Simulation summary

With r2SCAN, we obtain for intermetallic Ca2Au5Zn5 (No. 47) an enthalpy of formation of -0.5 eV atom⁻¹.

Calculations on copper silicide (CuSi2) (No. 225) with r2SCAN yield an enthalpy of formation of 0.3 eV atom⁻¹.

Calculations on BaPt2B2 (I4/mmm) with PBEsol yield an enthalpy of formation of -0.4 eV atom⁻¹.

With r2SCAN, we obtain for intermetallic Mg3Rh4Al (No. 141) an enthalpy of formation of -0.7 eV atom⁻¹.

Calculations on Li2PdAu (P4/mmm) with r2SCAN yield an enthalpy of formation of -0.5 eV atom⁻¹.

Calculations on rubidium calcium phosphide (Rb4CaP) (No. 164) with r2SCAN yield an enthalpy of formation of -0.4 eV atom⁻¹.

With r2SCAN, we obtain for potassium tantalum oxide (K5TaO4) (No. 125) an enthalpy of formation of -1.9 eV atom⁻¹.

Calculations on Mg2NiCuGeP (Pmm2) with PBEsol yield an enthalpy of formation of -0.4 eV atom⁻¹.

With r2SCAN+U, we obtain for gallium hafnium molybdenum oxide (GaHfMo3O8) (No. 186) an enthalpy of formation of -2.4 eV atom⁻¹.

Calculations on intermetallic NiGa (No. 191) with r2SCAN yield an enthalpy of formation of -0.4 eV atom⁻¹. Measurements on NiGa (Pm-3m) find a formation enthalpy of -89.7 kJ/mol, or -0.465 eV per atom (give or take 0.02, by high-temperature direct synthesis calorimetry).

Calculations on calcium neodymium oxide (Ca3NdO4) (No. 166) with r2SCAN yield an enthalpy of formation of -3.1 eV atom⁻¹.

With LDA, we obtain for intermetallic SrAlSn (No. 156) an enthalpy of formation of -0.5 eV atom⁻¹.

With r2SCAN+rVV10, we obtain for Al2SbAs (No. 115) an enthalpy of formation of -0.4 eV atom⁻¹.

Calculations on In2MoS2 (P63/mmc) with vdW-DF-cx yield an enthalpy of formation of -0.5 eV atom⁻¹.

Calculations on CdSb2I2 (R-3m) with r2SCAN+D4 yield an enthalpy of formation of -0.4 eV atom⁻¹.

With r2SCAN+U+rVV10, we obtain for Cu(CO2)(BF4) (No. 5) an enthalpy of formation of -2.1 eV atom⁻¹.

Calculations on intermetallic TmGaAl (No. 187) with PBEsol yield an enthalpy of formation of -0.6 eV atom⁻¹.

Calculations on KCuHfTeSe2 (No. 63) with r2SCAN+rVV10 yield an enthalpy of formation of -1.1 eV atom⁻¹.

Calculations on W15Te6Se10S14 (P3) with HSE06+D3 yield an enthalpy of formation of -0.6 eV atom⁻¹.

Calculations on Al3SiCN3 (No. 31) with r2SCAN yield an enthalpy of formation of -1.2 eV atom⁻¹.

With r2SCAN, we obtain for manganese iron germanide (MnFe2Ge2) (No. 51) an enthalpy of formation of 0.0 eV atom⁻¹.

Calculations on SiC2N2O6F6 (No. 164) with r2SCAN+rVV10 yield an enthalpy of formation of -1.7 eV atom⁻¹.

Calculations on triclinic NbS3 with HSE06+D3 yield an enthalpy of formation of -0.9 eV atom⁻¹.

Calculations on magnesium zinc antimonide (MgZn2Sb3) (No. 14) with r2SCAN yield an enthalpy of formation of -0.2 eV atom⁻¹.